SrAlSiH (P3m1): calculated and measured properties

Lattice constant c
- calculated, rVV10: 4.994 Å
- calculated, HSE06 hybrid DFT: 4.951 Å
- calculated, DFT (PBEsol): 4.796 Å
- calculated, r2SCAN meta-GGA: 4.971 Å
- measured: 4.952 Å (powder)

Lattice constant a
- calculated, r2SCAN meta-GGA: 4.215 Å
- calculated, HSE06 hybrid DFT: 4.213 Å
- calculated, DFT (PBEsol): 4.204 Å
- calculated, rVV10: 4.228 Å
- measured: 4.214 Å (powder)

Band gap
- calculated, DFT (PBEsol): 0.42 eV
- calculated, HLE17: 1.25 eV
- calculated, GW (G0W0 from PBE): 0.98 eV
- calculated, DFT (PBE): 0.72 eV
- calculated, HSE06 hybrid DFT: 1.13 eV
- calculated, DFT-LDA: 0.37 eV
- calculated, GW (G0W0 from r²SCAN): 1.28 eV
- calculated, r2SCAN meta-GGA: 0.90 eV
- calculated, PBE0@PBE: 1.61 eV
- calculated, rev-vdW-DF2: 0.63 eV
- calculated, DD-RSH-CAM with spin-orbit coupling: 1.13 eV
- calculated, GLLB-SC: 1.45 eV
- calculated, PBE+D3: 0.69 eV
- calculated, rVV10: 0.73 eV
- measured: 0.63 eV (powder, optical absorption)